RbNaS (P4/nmm): calculated and measured properties

Lattice constant c: experiment: 7.56 Å (anti-PbFCl); 7.559 Å (diffraction) | calculated: r²SCAN 7.556 Å; GGA-PBEsol 7.541 Å; HSE 7.588 Å
Volume: experiment: 27.78 Å³/atom (diffraction) | calculated: GGA-PBE 28.58 Å³/atom; RPBE 30.68 Å³/atom; PET-OMAD-S (machine-learned potential) 27.24 Å³/atom; vdW-DF3-opt2 27.3 Å³/atom; GGA-PBEsol 27.18 Å³/atom; r2SCAN+rVV10 27.22 Å³/atom; PET-OMAD-S+D3(BJ) (machine-learned potential) 25.53 Å³/atom; r²SCAN 27.79 Å³/atom; AM05 28.02 Å³/atom; PBEsol+D3(BJ) 25.49 Å³/atom; HSE 27.98 Å³/atom; DFT-LDA 25.68 Å³/atom; MACE-MPA-0 (machine-learned potential) 28.5 Å³/atom; vdW-DF 29.7 Å³/atom
Lattice constant a: experiment: 4.711 Å (anti-PbFCl); 4.696 Å (diffraction) | calculated: HSE 4.704 Å; GGA-PBEsol 4.649 Å; r²SCAN 4.69 Å